Calculated properties

We ran r2SCAN on Sn2Mg2Sr (I4/mmm, no. 139) and found that its elastic stiffness coefficient c33 is 54.60 GPa, its elastic stiffness coefficient c44 is 3.08 GPa, its ν_VRH is 0.427, its polycrystalline longitudinal sound velocity is 3.226 km/s, its polycrystalline transverse sound velocity is 1.149 km/s and its Debye temperature from elastic constants is 126.6 K.

We ran PET-OMAD-S (machine-learned potential) on In5GaAs2P4 (C2) (remark: without LO-TO splitting) and found that its highest phonon wavenumber at q = 0 (without LO–TO splitting) is 336 cm⁻¹.

We ran HSE06 on Ag3GeS4 (I-42m, no. 121) and found that its volume per atom is 22.6 A^3/atom.

We ran PBEsol+DMFT on nickel monosilicide (NiSi) (Fm-3m, no. 225) and found that its calculated energy band gap is 0.00 eV. When NiSi (Pnma) is measured, the band gap is 0 eV (metallic, no gap).

We ran PET-OMat-S+D3(BJ) (machine-learned potential) on ScPS2Se2 (C2, no. 5) and found that its bulk elastic modulus is 32 GPa.

We ran r2SCAN on CaK2Ge2S4 (C2/m, no. 12) and found that its volume per atom is 24.9 A^3/atom.

When Ta3RuCN3 (Pm) is calculated with HSE06, the formation enthalpy is -0.71 eV per atom.

When HfSSe (Pnma, no. 62) is calculated with r2SCAN (remark: doubtful: two programs disagree under PBEsol), the mean NN distance is 2.624 Å.

We ran AM05 on TlLaO3 (P63/mmc, no. 194) and found that its calculated energy band gap is 1.28 eV.

We ran LDA on CuNi3 (R-3m, no. 166) and found that its net spin moment is 0.37 μB/atom.

When ZrNaAsO5 (C2/c, no. 15) is calculated with AM05, the electron effective mass is 0.53 m₀.

We ran MACE-MPA-0 (machine-learned potential) on BAl3Sb4 (R3m) (at 0.5 GPa) (remark: without LO-TO splitting) and found that its highest phonon wavenumber at q = 0 (without LO–TO splitting) is 456 cm⁻¹.

When CrCoCu2O4 (C2/m, no. 12) (-2.4% (001) biaxial strain) is calculated with PET-OMat-S (machine-learned potential), the maximum zone-centre vibrational frequency of the computational cell is 718.4 cm⁻¹, the elastic strain energy is 8.832 meV per atom and the ⟨σ∥⟩ (tension positive) is -5.699 GPa.

When Cu2ZnCl4 (I-42m, no. 121) (under 16 GPa pressure) is calculated with LDA, the volume per atom is 15.6 A^3/atom.

We ran optPBE-vdW on ZnAgIn2Ba (I4mm, no. 107) (remark: without LO-TO splitting) and found that its highest phonon wavenumber at q = 0 (without LO–TO splitting) is 145 cm⁻¹.

We ran PET-OMat-S (machine-learned potential) on VRu4HfN6 (P3m1, no. 156) and found that its formation enthalpy is -0.07 eV per atom.

We ran PBEsol+DMFT on Au8PtNi (P4/m, no. 83) and found that its calculated energy band gap is 0.00 eV.

When BiAuPt6 (Fm-3m, no. 225) is calculated with HISS, the calculated energy band gap is 0.00 eV.

When tellurium dioxide (TeO2) (C2, no. 5) (+3% biaxial (100) strain at constant perpendicular cell length) is calculated with PBEsol (remark: doubtful: it relaxed to a cell whose proportions differ from the given one's by over 8%; without LO-TO splitting), the highest phonon wavenumber at q = 0 (without LO–TO splitting) is 714 cm⁻¹. Experiment gives TeO2 (P41212) a highest zone-centre phonon of 786 cm⁻¹ (at 85 K, by Raman scattering, on a single crystal).

When W2TaHfC4 (Cmmm, no. 65) is calculated with PBEsol, the bulk elastic modulus is 341 GPa.

When AlIn2As3 (P3m1, no. 156) is calculated with PBEsol, the formation enthalpy is -0.25 eV per atom.

We ran PBEsol on RuMo2TiN2 (Imm2, no. 44) and found that its polycrystalline longitudinal sound velocity is 7.067 km/s, its polycrystalline transverse sound velocity is 3.699 km/s and its Debye temperature from elastic constants is 545.3 K.

We ran EAM (force field) on CuAg2W (P4/mmm, no. 123) and found that its bulk elastic modulus is 146 GPa.

We ran r2SCAN on TiAl3-type Pd3In (I4/mmm) and found that its volume per atom is 16.0 A^3/atom.